Simulation summary

LaAt<sub>3</sub> [Cmcm] | LDA | calculated band gap 1.3 eV
Heusler FeCo<sub>2</sub>Ga | HSE06 | calculated band gap 0.0 eV [observed: band gap = 0 eV (metallic, no gap)]
RuZn2Si, (10-10) film, about 10 Å thick (on the ordered crystal's own axes), with Fe for the outermost Ru | r2SCAN | calculated band gap 0.0 eV
intermetallic Ta<sub>5</sub>Mo<sub>4</sub> [I4/mmm] | r2SCAN+SOC | calculated band gap 0.0 eV
intermetallic CaY<sub>2</sub>Pd(110) surface [P4/mmm], 7.5 Å film | TM | calculated band gap 0.0 eV
intermetallic CaPtZnAl<sub>2</sub>(100) surface [I4mm], 10.3 Å film | HSE06 | calculated band gap 0.0 eV
intermetallic LaNiBi [F-43m] | HSEsol | calculated band gap 0.6 eV
Ni<sub>5</sub>GeAs<sub>2</sub>, (001) thin film, about 11 Å thick (on the ordered crystal's own axes), with Sb for the outermost As | HSE12s+SOC | calculated band gap 0.0 eV
Zr<sub>2</sub>Sn<sub>3</sub>S<sub>7</sub>Se<sub>3</sub> [Cm], freestanding sheet, 2 layers | TM | calculated band gap 1.0 eV
Hf3RuZn2, (110) film, about 9 Å thick, with Mn for the outermost Ru | HSE06 | calculated band gap 0.0 eV
cesium gallium bismuth hydride CsGaBiH [P3m1] | HSE06 | calculated band gap 0.3 eV
copper zirconium selenide Cu<sub>2</sub>ZrSe<sub>3</sub> [P2<sub>1</sub>/m] | HSE06+D3(BJ) | calculated band gap 1.1 eV
HgP2 [P43212], (001) surface, 14.7 Å film | PBEsol | calculated band gap 1.3 eV
intermetallic PtPb<sub>2</sub> [I4/mcm] | r2SCAN | calculated band gap 0.0 eV
intermetallic Au<sub>2</sub>Cu<sub>3</sub>(101) surface [I4/mmm], 9.0 Å film | PBEsol | calculated band gap 0.0 eV
ScAl5N6 [P31m], (10-10) surface, 9.6 Å film | r2SCAN+D3(BJ) | calculated band gap 3.5 eV
Hf<sub>4</sub>Co<sub>2</sub>Ni<sub>2</sub>Si<sub>5</sub>Ge<sub>3</sub> [Cm] | HSE06 | calculated band gap 0.0 eV
sodium chromium selenide NaCrSe<sub>2</sub> [R3m] | PBEsol+DMFT | calculated band gap 1.1 eV
Ac<sub>4</sub>Se<sub>2</sub>TeSH<sub>4</sub> [C2/m] | HSE06 | calculated band gap 3.0 eV
NaCuF3 [Pnma], (001) surface, 5.4 Å film | HSE12s | calculated band gap 6.1 eV
Ag3PSe4 [Pmn21] | HSE06 | calculated band gap 1.3 eV
CoCr2Se4 [C2/m], (001) surface, 16.3 Å film | HSE06 | calculated band gap 0.0 eV
intermetallic BaSr<sub>4</sub>Ca<sub>8</sub> [C2/m] | HSEsol | calculated band gap 0.0 eV
TaW2Mo [P4mm] | HSE12s | calculated band gap 0.0 eV
ScZnSn [Pnma], (010) surface, 4.3 Å film | HSE06 | calculated band gap 0.0 eV
Ti<sub>3</sub>GeC(110) surface [Cmcm], 12.1 Å film | r2SCAN | calculated band gap 0.0 eV
intermetallic CoCuAl<sub>3</sub>(11-20) surface [R3m], 5.5 Å film | HSE06 | calculated band gap 0.0 eV
WMoS<sub>3</sub>Se [Pm], freestanding sheet, 1 layer | LDA | calculated band gap 1.7 eV
Sr2AlGeP [P21/m], (010) surface, 16.9 Å film | HISS | calculated band gap 0.9 eV
DyS [Fm-3m] | BEEF-vdW (remark: not the ground state) | calculated band gap 0.0 eV
intermetallic TiNi<sub>5</sub>, (010) thin film, about 10 Å thick, with Pd for the outermost Ni | r2SCAN | calculated band gap 0.0 eV
MgCdSSe(11-20) surface [P3m1], 10.4 Å film | PBEsol | calculated band gap 2.2 eV